DFT results

MnPd$_2$F$_6$ (#162) by PBE0 => maximum on-site magnetic moment 4.26 μ_B, saturation magnetic polarisation J$_s$ 0.10 T, energy advantage of parallel spin alignment over the best alternative arrangement -67 meV per magnetic atom
KNiSnO$_4$ (#3) by r2SCAN meta-GGA => maximum on-site magnetic moment 1.60 μ_B, saturation magnetic polarisation J$_s$ 0.00 T, energy advantage of parallel spin alignment over the best alternative arrangement -4 meV per magnetic atom
K$_2$LiFeH$_6$ (#225) by r2SCAN meta-GGA => maximum on-site magnetic moment 0.90 μ_B, saturation magnetic polarisation J$_s$ 0.10 T, absolute spin polarisation at the Fermi level 100 %, energy advantage of parallel spin alignment over the best alternative arrangement 0.0 meV per magnetic atom
AgZn$_2$(PO$_4$)$_2$ (#53) by r2SCAN meta-GGA => maximum on-site magnetic moment 0.40 μ_B, saturation magnetic polarisation J$_s$ 0.00 T, energy advantage of parallel spin alignment over the best alternative arrangement -53.7 meV per magnetic atom
GdAlF$_6$ (#148) by r2SCAN+rVV10 => maximum on-site magnetic moment 6.85 μ_B, saturation magnetic polarisation J$_s$ 0.77 T, energy advantage of parallel spin alignment over the best alternative arrangement 0.0 meV per magnetic atom
Li$_2$AgCuF$_6$ (#148) by r2SCAN meta-GGA => maximum on-site magnetic moment 1.10 μ_B, saturation magnetic polarisation J$_s$ 0.00 T, energy advantage of parallel spin alignment over the best alternative arrangement -4 meV per magnetic atom
MnCoRhGe (#216) by r2SCAN meta-GGA => maximum on-site magnetic moment 3.53 μ_B, saturation magnetic polarisation J$_s$ 1.15 T, absolute spin polarisation at the Fermi level 73 % [measured: saturation moment per atom 1.225 μB (LiMgPdSn-type (Y-type) cubic Heusler, 5 K, vibrating sample magnetometry up to 50 kOe)]
CsFe(SeO$_4$)$_2$ (#12) by r2SCAN+U => maximum on-site magnetic moment 4.04 μ_B, saturation magnetic polarisation J$_s$ 0.00 T, energy advantage of parallel spin alignment over the best alternative arrangement -7 meV per magnetic atom